Calculated properties

Q: What does r2SCAN meta-GGA give for Co5Pt7 (space group Cm)?
A: The average volume per atom is 13.8 Å³ per atom.

Task: estimate the r2SCAN meta-GGA result for Al₂Cu₃Ba (space group Cmmm, no. 65).
Answer: average volume per atom 18.5 Å³ per atom

Q: What does r2SCAN meta-GGA give for Pd₁₀Sr₂H (space group Cmm2, no. 35)?
A: The average volume per atom is 17.4 Å³ per atom.

Q: What does HSE06 hybrid DFT give for Sr₂GeO₄ (space group Pna2₁, no. 33)?
A: The average volume per atom is 15.0 Å³ per atom.

Q: What does HSE06 hybrid DFT give for Ba3Ga4O9 (space group P-1)?
A: The average volume per atom is 16.8 Å³ per atom.

Q: What does r2SCAN meta-GGA give for GaFe (space group P6/mmm, no. 191)?
A: The average volume per atom is 14.9 Å³ per atom.
As measured, GaFe (R-3m) has a volume of 13.33 Å³/atom (diffraction).

Q: What does r2SCAN meta-GGA give for BaTa2O6 (space group Imma)?
A: The average volume per atom is 16.4 Å³ per atom.

Q: What does r2SCAN meta-GGA give for In₂Ru (space group Fddd, no. 70)?
A: The average volume per atom is 18.3 Å³ per atom.

Task: estimate the r2SCAN meta-GGA result for PtTi₂ScN (space group Cmcm, no. 63).
Answer: average volume per atom 14.6 Å³ per atom

Task: estimate the r²SCAN+rVV10 result for CeCu4Al8 (space group I4/mmm).
Answer: average volume per atom 15.2 Å³ per atom

Q: What does r²SCAN+rVV10 give for YIn2S4 (space group R-3m)?
A: The average volume per atom is 26.1 Å³ per atom.

Q: What does r2SCAN meta-GGA give for Pr6Zn5 (space group Immm)?
A: The average volume per atom is 27.1 Å³ per atom.

Task: estimate the r²SCAN+rVV10 result for NiAs-type VP.
Answer: average volume per atom 13.8 Å³ per atom
Measurements on it find a volume of 13.62 Å³/atom (diffraction).

Task: estimate the r2SCAN meta-GGA result for Pt₃Si₂ (space group Cmcm, no. 63).
Answer: average volume per atom 15.0 Å³ per atom

Q: What does r²SCAN+rVV10 give for CuY₄Te₃ (space group Cmmm, no. 65)?
A: The average volume per atom is 27.9 Å³ per atom.

Q: What does r²SCANh give for Au₆Tl₄Se₅ (space group P31m, no. 157)?
A: The average volume per atom is 29.4 Å³ per atom.

Q: What does r2SCAN meta-GGA give for PtPd₂ (space group P-3m1, no. 164)?
A: The average volume per atom is 15.1 Å³ per atom.

Q: What does r²SCAN+D4 give for AgBiS2 (space group R-3m)?
A: The average volume per atom is 21.9 Å³ per atom.
Experimentally, AgBiS2 (P-3m1) has a volume of 22.79 Å³/atom (diffraction).

Q: What does r²SCAN+rVV10 give for GaLa₂Te (space group Cmcm, no. 63)?
A: The average volume per atom is 31.1 Å³ per atom.

Task: estimate the r2SCAN meta-GGA result for ZnRh₂B (space group Cmcm, no. 63).
Answer: average volume per atom 11.8 Å³ per atom

Task: estimate the r2SCAN meta-GGA result for La₃AsO₆ (space group Cmc2₁, no. 36).
Answer: average volume per atom 17.0 Å³ per atom

Q: What does r2SCAN meta-GGA give for NdFe5Ga7 (space group Imm2)?
A: The average volume per atom is 14.9 Å³ per atom.

Task: estimate the HSE06 hybrid DFT result for SnBa₃O (space group Imma, no. 74).
Answer: average volume per atom 32.7 Å³ per atom
Experiment gives SnBa3O (Pm-3m) a volume of 32.34 Å³/atom (diffraction).

Q: What does r2SCAN meta-GGA give for Cu2ZnSiTeSe3 (space group Cm)?
A: The average volume per atom is 22.4 Å³ per atom.